Simulation summary

Crystal  Symmetry  System  Theory  Remark  Result  expt.
NiCr2O3  P-3m1  -  DFT-PBE  -  ΔEf -1.01 eV atom⁻¹  -
ScPb2Te3F  I4mm  at 3 GPa  DFT-PBE  -  average volume per atom 30.6 Å3/atom  -
corundum-type gallia  -  -1.5% uniaxial strain along [1-100]  DFT-PBEsol  -  average volume per atom 9.7 Å3/atom  unstrained Ga2O3 (C2/m): volume = 10.44 Å³/atom (273 K, diffraction)
AlGa2ScN4  P-42m  -  DFT-HSE06  -  computed minimum direct energy gap 4.205 eV  -
SnGe2Si  Cm  Cm order with 62% unlike pairs  revTPSS  doubtful: it includes the strain energy of another functional's geometry  ΔEf 0.07 eV atom⁻¹  -
MnSrSi2  I4/mmm  at 8 GPa  SCAN  -  magnetization M 0.58 μB per atom  -
fluorite-type CuAl2  -  -  r²SCAN+D4  -  average volume per atom 15.5 Å3/atom  CuAl2 (I4/mcm): volume = 14.96 Å³/atom (diffraction)
Pb4SSeTe2  Pmmm  -  DFT-PBE  -  average volume per atom 32.3 Å3/atom  -
B2 NiAl  Pm-3m  on the lattice of RuAl  DFT-PBE  -  computed band gap 0.00 eV  unstrained NiAl (CsCl structure, Pm-3m): band gap = 0 eV (metallic, no gap)
Zn3MgO4  P3m1  -  PET-OMat-S (machine-learned potential)  -  lowest zone-centre optic mode frequency (negative when imaginary) 75.03 cm-1  -
wurtzite indium(III) nitride  -  -  DFT-PBE  -  bulk elastic modulus 121 GPa  bulk modulus = 140 GPa (wurtzite, 300 K, adiabatic, derived from measured elastic constants)
hcp Au  P63/mmc  -  DFT-r2SCAN  -  average volume per atom 17.6 Å3/atom  volume = 17.77 Å³/atom (diffraction)
cubic perovskite lanthanum aluminum oxide  -  -  DFT (LDA)  -  computed minimum direct energy gap 3.546 eV  LaAlO3 (rhombohedral perovskite, R-3c): band gap = 5.5 eV (single crystal, 300 K, VUV optical absorption)
Na2H2AsI  Pm  -  DFT-PBE  -  computed band gap 0.39 eV  -
Zr2CO  R-3m  -  DFT-PBEsol  -  near-Fermi-level density of states (DOS, window half-width ≈ 0.2 eV) 0.298 states/eV per atom; mean magnitude of the group velocity on the Fermi surface 6.849 10⁵ m/s  -
YGdO2  R3m  -  revPBE  doubtful  near-Fermi-level density of states (DOS, window half-width ≈ 0.2 eV) 1.016 states/eV per atom; degree of spin polarisation around EF -22.51 %  -
hafnium germanate  P-4m2  -  DFT-PBE  doubtful  direction-averaged hole mass mh (harmonic mean) 1.720 mₑ  -
SnGeSe2  R-3m  -0.5% biaxial strain in the (0001) plane  DFT-PBEsol  -  lattice constant a 4.037 Å; length of lattice vector c 20.08 Å; crystal density 6.138 g/cc; avg. NN distance rNN 2.835 Å; shortest Sn nearest-neighbour distance 2.944 Å; distance from Sn to its farthest first-shell neighbor 2.944 Å  -
YLiF2I2  R3m  -  PBE+rVV10L  -  electron effective mass 2.77 mₑ  -
NbHf2TiO8  Cmm2  -  DFT-r2SCAN  -  near-Fermi-level density of states (DOS, window half-width ≈ 0.4 eV) 0.255 states/eV per atom; degree of spin polarisation around EF 74.58 %; maximum site-projected spin moment 0.590 Bohr magnetons  -
Hf3N4  I-43d  -  GLLB-SC  -  direction-averaged hole mass mh (harmonic mean) 1.401 mₑ  -
dichromium trisulfide  R-3  +2.4% uniaxial strain along [0001]  DFT-HSE06  -  computed minimum direct energy gap 1.262 eV; maximum site-projected spin moment 2.617 Bohr magnetons  unstrained Cr2S3 (R-3): band gap = 0.98 eV (powder, UV-Vis absorption); unstrained Cr2S3 (β, R-3): ordered moment = 1.36 μB (for Cr, 4.2 K, Cr II site)
Sn2Si4C5Ge  Cm  +6.75% shear strain between [010] and [100]  DFT-PBEsol  -  near-Fermi-level density of states (DOS, window half-width ≈ 0.4 eV) 0.115 states/eV per atom; energy relative to the unstrained structure 16.13 meV atom⁻¹; tangential stress 5.688 GPa  -
Cu2GaAlO4  P-3m1  -  DFT-PBE  -  arithmetic mean of the Voigt and Reuss shear moduli 67.82 GPa; E_Hill 178.1 GPa; elastic constant C11 250.2 GPa; elastic constant C12 77.02 GPa; elastic constant C13 88.37 GPa  -